DFT results

DFT (PBEsol) run on Pb5S2Se2Te in No. 107 finished: average volume per atom = 29 Å^3/atom
PET-OMat-S (machine-learned potential) run on Nb2CN in No. 44 finished: average volume per atom = 11 Å^3/atom
DFT (PBEsol) run on GaInMn6C2 in No. 225, spin-paired calculation finished: average volume per atom = 11 Å^3/atom
PBE+D3(BJ) run on ZnSnO2 in No. 99, at a pressure of 1 GPa finished: average volume per atom = 15 Å^3/atom
Stillinger-Weber (force field) run on CdHgSTe in Pmm2 finished: average volume per atom = 29 Å^3/atom
DFT (PBE) run on HfVGa4 in Pmmm finished: average volume per atom = 17 Å^3/atom
DFT (PBEsol) run on 3C-SiC in No. 216, -0.75% [110] uniaxial strain finished: average volume per atom = 10 Å^3/atom [experiment: unstrained SiC (F-43m): volume = 10.35 Å³/atom (diffraction)]
DFT (PBE) run on Al2Ga4InYN8 in No. 8 finished: average volume per atom = 13 Å^3/atom